Simulation summary

1. AlB4P4Sb (space group I-4): DFT-PBEsol bulk modulus 133 GPa
2. triclinic Sr₃Ra₃S₂O₄ (space group P-1): DFT-PBEsol bulk modulus 40 GPa
3. orthorhombic PtCs₂Cl₂Br₂ (space group Pmm2): DFT-HSE06 bulk modulus 9 GPa
4. tetragonal Mg₄CdSSe₄ (space group I-4m2): DFT-PBEsol bulk modulus 50 GPa
5. triclinic Ga₂AgCuS₂Se₂ (space group P1): MACE-MPA-0 (machine-learned potential) bulk modulus 58 GPa
6. YSbO3 (space group R3m): PET-OMat-S (machine-learned potential) bulk modulus 65 GPa
7. orthorhombic CuAu (space group Pmmn): DFT-r2SCAN bulk modulus 150 GPa [measured: CuAu (alloy, Fm-3m): bulk modulus = 163 GPa ((C11+2C12)/3 from measured elastic constants)]
8. rock-salt CaSe (space group Fm-3m): DFT-r2SCAN bulk modulus 52 GPa [measured: bulk modulus = 51 GPa]